Calculated properties

trigonal ZnCm6Si2S14 (space group P3, #143) by HSE06 => calculated band gap 2.97 eV
monoclinic LiLuP2S6 (space group C2/c, #15) by HSE06 => calculated band gap 3.79 eV
monoclinic C4H10N8O8 (space group P21/c, #14) by HSE06 => calculated band gap 4.75 eV
GdSF (space group P4/nmm) by HSE06 => calculated band gap 2.24 eV; vs lab value: band gap = 2.53 eV (optical absorption edge)
monoclinic KCa2BiCl8 (space group P2/m, #10) by r²SCAN+rVV10 => calculated band gap 4.02 eV
rhombohedral AlNb4Te8 (space group R3m, #160) by r²SCAN+rVV10 => calculated band gap 0.28 eV
orthorhombic FrLi2Bi (space group Pmmn, #59) by HSE06 => calculated band gap 0.58 eV
triclinic H14SiC4N2F6 (space group P-1, #2) by r²SCAN+rVV10 => calculated band gap 7.97 eV
orthorhombic Ca3ZnO4 (space group Pmn21, #31) by HSE06 => calculated band gap 3.98 eV
cubic Cs2LiScCl6 (space group Fm-3m, #225) by HSE06 => calculated band gap 5.38 eV
monoclinic EuVSi2O7 (space group C2, #5) by HSE06 => calculated band gap 1.16 eV
cubic K2HgSe (space group Fm-3m, #225) by HSE06 => calculated band gap 2.49 eV
cubic HoIn (space group Pm-3m, #221) by r2SCAN (remark: 4f levels left out) => calculated band gap 0.00 eV
monoclinic K2RuBr6 (space group C2/m, #12) by r²SCAN+rVV10 => calculated band gap 0.37 eV
monoclinic C10H6Cl2N2O2 (space group P21/c, #14) by HSE06 => calculated band gap 3.43 eV
monoclinic CuAu2F6 (space group C2/c, #15) by HSE06 => calculated band gap 2.44 eV